First-principles data

Within DFT-PBEsol, GaAlO3 in R3c (+1% uniaxial strain along [1-100]) is found to have a total energy per atom referenced to zero strain of 0.933 meV per atom and a uniaxial stress (+ tensile, − compressive) of 3.300 GPa.

hexagonal Nb₅C₆ in P6₃/mcm (+5.4% [11-20]/[0001] shear strain) was studied in DFT-r2SCAN, where its average DOS within approximately ±0.4 eV of the Fermi level equals 0.307 states/eV per atom, its total energy per atom referenced to zero strain equals 14.14 meV per atom and its τ equals 6.935 GPa.

tetragonal NiSi₃P₄ in I-42m (+1.5% isotropic strain within the (110) plane) was studied in DFT-PBEsol, where its atomic volume equals 17.6 A^3/atom. Experiment gives unstrained NiSi3P4 (I-42m) a volume of 17.22 Å³/atom (diffraction).

tetragonal BaPbSn₂O₆ in I-42m (lattice parameters set to SrPbSn₂O₆ values) was studied in DFT-PBE, where its average distance from each atom to its closest neighbor equals 2.197 Å and its mean distance d_avg of the 8 nearest atoms from the Ba site equals 2.816 Å.

Within PET-OMat-S (machine-learned potential), monoclinic In₃Ga₃NAs₅ in Pm ([001] axis strained uniaxially by +1.6%) is found to have an atomic volume of 24.3 A^3/atom.

Within DFT-PBEsol, monoclinic HfNbO₄ in Pc is found to have an average DOS within approximately ±0.4 eV of the Fermi level of 0.417 states/eV per atom.

Within MACE-MPA-0 (machine-learned potential), orthorhombic Zr₂MoN₃ in Immm is found to have a bulk modulus K of 248 GPa.

monoclinic In₄Al₄As₇Sb in Pm (+0.5% isotropic strain within the (001) plane) was studied in DFT-PBE, where its largest In–ligand distance in the first coordination shell equals 2.818 Å and its strain along the (001) plane normal equals -0.522 %.

orthorhombic SnGeSi₂O₈ in Imm2 (-2% isotropic strain within the (010) plane) was studied in DFT (LDA), where its hole eff. mass (directional harmonic avg.) equals 1.317 m_0.

Within DFT-PBEsol, trigonal HfWN₂ in P3m1 (remark: doubtful) is found to have an average electron speed at the Fermi level of 2.290 10⁵ m/s.

monoclinic LiSbTe₂ in C2 was studied in DFT (LDA), where its atomic volume equals 27.5 A^3/atom.

Within PBE+D3(BJ), hexagonal MoReS₂Te₂ in P-6m2 (at 4.5 GPa) is found to have an average DOS within approximately ±0.2 eV of the Fermi level of 0.445 states/eV per atom.

Within optB88-vdW, orthorhombic HfTa₃Si₄ in Pmmn is found to have an average DOS within approximately ±0.4 eV of the Fermi level of 0.425 states/eV per atom.

Within DFT-r2SCAN, tetragonal SnSiGe₂ in P-4m2 ([001] axis strained uniaxially by +3.6%) (remark: without LO-TO splitting) is found to have a highest-frequency Γ mode without LO–TO splitting of 380 cm-1.

Within PW91, cubic LiCaPb₂ in F-43m is found to have an E_form of -0.28 eV per atom.

Within DFT (LDA), orthorhombic Hf₃SiO₈ in Pmm2 (lattice parameters set to Hf₃TiO₈ values) is found to have an average distance from each atom to its closest neighbor of 1.902 Å and a mean distance d_avg of the 4 nearest atoms from the Si site of 1.808 Å.

Within PW91, hexagonal ZnCdAsCl in P-6m2 is found to have an average DOS within approximately ±0.2 eV of the Fermi level of 0.238 states/eV per atom, an average electron speed at the Fermi level of 3.950 10⁵ m/s, an elastic modulus C11 of 46.71 GPa, an elastic modulus C12 of 59.77 GPa, an elastic modulus C13 of 22.71 GPa and an elastic modulus C33 of 106.5 GPa.

BaAl4 in I4/mmm was studied in AM05 (remark: without LO-TO splitting), where its highest-frequency Γ mode without LO–TO splitting equals 351 cm-1.

Pb2Si4C3Ge3 in P3m1 was studied in optB88-vdW (remark: doubtful: it includes the strain energy of another functional's geometry), where its E_form equals 0.53 eV per atom.

rhombohedral PdO₈ICl in R3 was studied in DFT-HSE06, where its calculated energy band gap equals 0.00 eV.

rhombohedral Al₄Zr₂C₅ in R-3m (+0.75% isotropic strain within the (0001) plane) was studied in DFT-PBEsol, where its average DOS within approximately ±0.4 eV of the Fermi level equals 0.174 states/eV per atom, its total energy per atom referenced to zero strain equals 1.874 meV per atom and its mean in-plane stress σ∥ (positive = tensile) equals 3.410 GPa.

Within TPSS, orthorhombic Cd₅SeTe₄ in Imm2 is found to have a hole eff. mass (directional harmonic avg.) of 0.183 m_0.

Within HSE06@PBE, trigonal Mg₂ZnO₃ in P-3m1 ([0001] axis strained uniaxially by -3%) is found to have a calculated direct band gap of 5.304 eV.

Li2SiO3 in Cmc21 (-1.2% biaxial strain in the (001) plane) was studied in DFT-PBEsol, where its atomic volume equals 9.7 A^3/atom. In experiments on unstrained Li2SiO3 (Cmc21), the volume is 9.83 Å³/atom (298 K, diffraction).

trigonal GaAlAs₂ in P3m1 was studied in GFN1-xTB (tight binding), where its atomic volume equals 22.8 A^3/atom.

Within revPBE+D3(BJ), trigonal AuCuIn₂ in P-3m1 is found to have an atomic volume of 20.0 A^3/atom.

TiMoCN in P3m1 was studied in MACE-MPA-0 (machine-learned potential), where its elastic modulus C44 equals 85.59 GPa, its νH equals 0.338, its longitudinal acoustic velocity (polycrystalline average) equals 8.281 km s⁻¹, its S-wave velocity of the polycrystalline material equals 4.100 km s⁻¹ and its ΘD (elastic) equals 630.6 K.

Within DFT (LDA), a sheet of MoS2 (+4.5% biaxial strain in its plane) is found to have an average distance from each atom to its closest neighbor of 2.408 Å, a thickness between the outermost atoms of 3.011 Å, a minimum first-shell distance around Mo of 2.408 Å and a largest Mo–ligand distance in the first coordination shell of 2.408 Å.

orthorhombic tantala in Cmmm was studied in DFT-PBEsol, where its E_form equals -2.85 eV per atom. Experiment gives Ta2O5 (phase not stated) a formation enthalpy of -489 kcal/mol (298 K).

hexagonal HfMoN₂ in P-6m2 was studied in DFT-PBEsol, where its average DOS within approximately ±0.2 eV of the Fermi level equals 0.424 states/eV per atom and its average electron speed at the Fermi level equals 5.002 10⁵ m/s.

Within GLLB-SC, monoclinic Ge₂STe in Cm (-2% isotropic strain within the (100) plane) is found to have a hole eff. mass (directional harmonic avg.) of 0.316 m_0.

Within DFT-PBEsol, monoclinic Nb₂W₂As₃P₅ in Cm ([010] axis strained uniaxially by +2%) is found to have an atomic volume of 16.0 A^3/atom.